Calculated properties

At the SG4 level, SrLi2Na2P2 in R-3m, #166 (remark: without LO-TO splitting) shows a highest-frequency Γ mode without LO–TO splitting of 386 cm⁻¹.
According to DFT-r2SCAN, AlGa3N2P2 in Cm, #8 (+1.5% uniaxial strain along [010], other dimensions held) (remark: without LO-TO splitting) has a highest-frequency Γ mode without LO–TO splitting of 568 cm⁻¹.
At the DFT-HSE06 level, BiHgLaO in P4/nmm, #129 (remark: without LO-TO splitting) shows a highest-frequency Γ mode without LO–TO splitting of 338 cm⁻¹.
According to DFT-PBEsol, In2AuAg in P4/mmm, #123 (at 10 GPa) (remark: without LO-TO splitting) has a highest-frequency Γ mode without LO–TO splitting of 199 cm⁻¹.
According to PET-OMat-S (machine-learned potential), PdLa3Ba in Pm-3m, #221 (remark: without LO-TO splitting) has a highest-frequency Γ mode without LO–TO splitting of 130 cm⁻¹.
At the DFT-PBEsol level, W3Ti in Pm-3n (remark: without LO-TO splitting) shows a highest-frequency Γ mode without LO–TO splitting of 289 cm⁻¹.
According to DFT-PBEsol, ZrTl2F6 in P-3m1, #164 (at 5 GPa) (remark: without LO-TO splitting) has a highest-frequency Γ mode without LO–TO splitting of 584 cm⁻¹.
According to DFT-r2SCAN, tetragonal HfO2 (+1% uniaxial strain along [110]) (remark: without LO-TO splitting) has a highest-frequency Γ mode without LO–TO splitting of 668 cm⁻¹. Experimentally, unstrained HfO2 (P21/c) has a highest zone-centre phonon of 773 cm⁻¹ (Raman scattering).